DFT results

When C (R-3m) (+1% uniaxial strain along [1-100], other dimensions held) is calculated with rev-vdW-DF2, the strain-induced change in total energy is 2.782 meV/atom and the uniaxial normal stress (compression negative) is 10.02 GPa.

We ran DFT (PBEsol) on TaNbMo2Ni12 (Pmm2) (-1.5% biaxial strain in the (001) plane) and found that its DOS within ~0.4 eV of EF is 0.661 states/eV per atom.

When RbVCl3 (P63/mmc) (ε_biax = +1.5% in the (0001) plane) is calculated with DFT (PBEsol), the magnetic moment is 0.60 μ_B/atom.

We ran rev-vdW-DF2 on ZnO (P4/nmm) and found that its V/N is 13.8 Å3/atom. In experiments on ZnO (P63mc), the volume is 11.90 Å³/atom (298 K, diffraction).

When MgSnZn2O4 (P-42m) (+0.8% [001] uniaxial strain) is calculated with MACE-MPA-0+D3(BJ) (machine-learned potential), the V/N is 13.7 Å3/atom.

We ran DFT (r2SCAN) on Pd6AlBBi (P-6) and found that its cell parameter a is 7.065 Å, its cell length c is 3.131 Å, its ρ is 10.86 g/cm^3, its average nearest-neighbor distance ⟨dNN⟩ is 2.416 Å, its shortest Pd nearest-neighbour distance is 2.240 Å and its longest center-to-vertex distance in the Pd coordination polyhedron is 2.496 Å.

We ran DFT (PBEsol) on ordered In0.5Ga0.5N (P-4m2) (-1% [100] uniaxial strain) and found that its strain-induced change in total energy is 0.905 meV/atom and its uniaxial normal stress (compression negative) is -2.071 GPa.

When GaB5N4As2 (Amm2) is calculated with PBE+D3(BJ), the ρ is 3.645 g/cm^3, the average nearest-neighbor distance ⟨dNN⟩ is 1.576 Å, the cell parameter a is 6.745 Å, the unit-cell parameter b is 2.870 Å, the cell length c is 15.52 Å and the ⟨d⟩ from the As site to its 3 NNs is 1.908 Å.

We ran DFT (r2SCAN) on ordered Sn1.5Ge1.5As4 (R3) (-3% [0001] uniaxial strain) and found that its strain-induced change in total energy is 6.529 meV/atom and its uniaxial normal stress (compression negative) is -2.712 GPa.

We ran DFT (PBEsol) on ordered Ge0.75Si0.25 (P3m1) (remark: without LO-TO splitting) and found that its highest-frequency Γ mode without LO–TO splitting is 392 cm-1.

When rutile TiO2 (P42/mnm) is calculated with vdW-DF2, the calculated band gap is 1.67 eV. In the lab, it shows a band gap of 3.0 eV (rutile, direct).

When GaAlAsSb (R3m) (+3% (0001) biaxial strain, out-of-plane dimension fixed) is calculated with DFT (PBEsol), the calculated lowest direct bandgap is 0.198 eV.

We ran SCAN on Nb2S5 (P2/m) (P = 4 GPa) and found that its calculated band gap is 0.00 eV.

When TaCo4Al (P-3m1) (spins ferromagnetic) is calculated with DFT (LDA), the magnetic moment is 0.26 μ_B/atom.

When Ru2CoNiAl4 (Cmmm) is calculated with DFT (r2SCAN), the DOS within ~0.2 eV of EF is 0.422 states/eV per atom.

When ZrCl4 (P2/c) is calculated with PBE+D3(BJ) (remark: without LO-TO splitting), the highest-frequency Γ mode without LO–TO splitting is 396 cm-1.